Calculated properties

OFR2 run on Zr₅Ge₃ in No. 193 finished: a-axis lattice constant = 8.042 Å, lattice parameter c = 5.587 Å; vs measured: a = 7.993, c = 5.597 Å (Mn5Si3 type)
vdW-DF3-opt2 run on KYbW2O8 in C2/c finished: a-axis lattice constant = 10.648 Å, lattice parameter b = 10.308 Å, lattice parameter c = 7.490 Å, angle between the a and c axes = 130.69 deg
DFT-HSE06 run on SmAlO3 in Pnma finished: bulk modulus = 198 GPa; vs measured: bulk modulus 198 GPa (perovskite, isotropic aggregate)
vdW-DF-cx run on LaRh in Cmcm finished: a-axis lattice constant = 3.930 Å, lattice parameter b = 11.141 Å, lattice parameter c = 4.154 Å
HSEsol run on CaCuP2O7 in P21/c (remark: in its own antiferromagnetic order) finished: total magnetic moment per atom = 0.00 μB/atom
PBE0 run on fayalite (Fe₂SiO₄) finished: bulk modulus = 137 GPa; vs measured: bulk modulus 137.9 GPa (ultrasonic resonance)
PBE0 run on Ag2WO4 in Pnn2 (remark: the highest polar mode's) finished: long-wavelength transverse optical (TO) phonon frequency = 918 1/cm
rev-vdW-DF2 run on K₃Cr₂P₃S₁₂ in No. 14 (remark: it relaxed far from the starting structure) finished: E_f = -0.74 eV/atom
revPBE run on corundum-type V2O3 in R-3c finished: computed energy band gap = 0.00 eV; vs measured: V2O3 (monoclinic, antiferromagnetic insulator, C2/c): band gap 0.75 eV (single crystal, optical conductivity)
SCAN run on chalcopyrite CdSiAs₂ in No. 122 finished: computed Eg (direct) = 1.00 eV; vs measured: band gap 1.55 eV (chalcopyrite, at Γ)
DFT-PBE run on CdCl2 in R-3m finished: mean atomic volume = 29.7 Å^3/atom; vs measured: volume 24.94 Å³/atom (diffraction)
rev-vdW-DF2 run on Rb₂Cu₂TiS₄ in No. 132 finished: a-axis lattice constant = 5.576 Å, lattice parameter c = 13.149 Å; vs measured: a = 5.605, c = 13.154 Å (153 K, X-ray diffraction)
vdW-DF-cx run on Cs₂CuCl₄ in No. 62 finished: vL = 2.37 km s⁻¹, transverse speed of sound = 1.18 km s⁻¹, T_Debye = 122 K
r²SCAN+U with independent particles and HSE06's gap run on Sr₃Cr₂O₈ in No. 166, on the r2SCAN+U structure finished: ε_inf = 4.12
LAK run on tetragonal Mo₅Si₃ in No. 140 finished: E_f = -0.37 eV/atom; vs measured: formation enthalpy -67.8 kcal/mol (298 K)
PBEsol with ACBN0's U's run on antifluorite K₂S, on the r2SCAN+rVV10 structure finished: computed energy band gap = 4.43 eV
RPBE run on GaNb4S8 in F-43m finished: mean atomic volume = 20.2 Å^3/atom; vs measured: volume 19.15 Å³/atom (50 K, diffraction)
BLYP run on half-Heusler TiCoSb in F-43m finished: elastic tensor component C33 = 224 GPa, elastic tensor component C44 = 58.3 GPa, elastic tensor component C66 = 58.3 GPa
G0W0@r²SCAN, plus r²SCAN's shift by spin-orbit coupling run on RuIn₃ in No. 136, on the r2SCAN structure finished: computed energy band gap = 0.49 eV
DFT-HSE06 run on KPb₂Cl₅ in No. 14 (remark: it relaxed far from the starting structure) finished: a-axis lattice constant = 8.906 Å, lattice parameter b = 8.146 Å, lattice parameter c = 12.665 Å, angle between the a and c axes = 90.33 deg
BLYP run on Magnéli phase V₄O₇ finished: E_f = -2.47 eV/atom; vs measured: formation enthalpy -631 kcal/mol (298 K)
HSEsol run on MnI₂ in No. 164 finished: computed energy band gap = 3.55 eV; vs measured: MnI2 (P-3m1): band gap 4.4 eV (film, 1 layer, scanning tunnelling microscopy and spectroscopy)
AM05 run on rock-salt PbTe in Fm-3m finished: mean atomic volume = 33.8 Å^3/atom; vs measured: volume 33.36 Å³/atom (120 K, diffraction)
r²SCANh run on Cs₅P₅Se₁₂ in No. 81, on the r2SCAN+rVV10 structure finished: computed energy band gap = 2.25 eV; vs measured: optical gap 2.17 eV (approximate, absorption edge)
vdW-DF-cx run on LuNiSi₃ in No. 65 finished: mean atomic volume = 15.6 Å^3/atom
BEEF-vdW run on orthorhombic Al₂W₃O₁₂ finished: elastic tensor component C33 = 128 GPa, elastic tensor component C44 = 47.8 GPa, elastic tensor component C66 = 32.4 GPa
vdW-DF-cx run on zinc-blende InSb (remark: without LO-TO splitting) finished: maximum zone-center phonon frequency (no LO-TO splitting) = 172 1/cm; vs measured: highest zone-centre phonon 179.6 cm⁻¹ (zincblende, 300 K, polarized micro-Raman)
r²SCAN+D3 run on delafossite AgGaO₂ in No. 166 finished: a-axis lattice constant = 2.971 Å, lattice parameter c = 18.585 Å; vs measured: a = 2.989, c = 18.534 Å (3-layer polytype, powder)
HSEsol run on Cs₂W₃O₉(TeO₃) in No. 173 finished: bulk modulus = 59 GPa
revTPSS run on CsOH in Cmc21 finished: a-axis lattice constant = 4.345 Å, lattice parameter b = 11.401 Å, lattice parameter c = 4.522 Å
revPBE run on cubic ZrC finished: a-axis lattice constant = 4.726 Å; vs measured: a = 4.683 Å (NaCl type, 296 K)
RPBE run on CrP₄ in No. 15 finished: vL = 7.32 km s⁻¹, transverse speed of sound = 4.70 km s⁻¹, T_Debye = 598 K